Calculated properties

Ge3S4Se2 [P3m1] was studied in rev-vdW-DF2, where its V/N equals 21 Å3/atom.

Cd2OS [P3m1] was studied in PBEsol+D3(BJ), where its V/N equals 19 Å3/atom.

ordered Mg0.8Zn0.2O [#87] (+1.5% biaxial strain in the (100) plane) was studied in DFT (LDA), where its V/N equals 9 Å3/atom.

Within OFR2, KCuSe [#194] is found to have a V/N of 23 Å3/atom. Experimentally, it has a volume of 24.06 Å³/atom (diffraction).

Sc3C [#193] was studied in DFT (r2SCAN), where its V/N equals 21 Å3/atom.

TaCr2Mn [#216] (+2.4% biaxial strain in the (111) plane) was studied in PET-OMat-S (machine-learned potential), where its V/N equals 13 Å3/atom.

CuGaSeTe [#24] (+2.4% biaxial strain in the (100) plane) was studied in r2SCAN+rVV10+SOC, where its V/N equals 25 Å3/atom.

WV5N3 [P3m1] was studied in r2SCAN+SOC, where its V/N equals 11 Å3/atom.

Within DFT (PBEsol), ScWO4 [Cmmm] is found to have a V/N of 11 Å3/atom.

Within PET-OMAD-S (machine-learned potential), ordered In0.4Al0.6N [#119] is found to have a V/N of 12 Å3/atom.

CaCo2Si2 [#139] was studied in rSCAN, where its V/N equals 15 Å3/atom.

Cu3Au-type PtCu3 (-1.2% biaxial strain in the (001) plane) was studied in MEAM (force field), where its V/N equals 13 Å3/atom.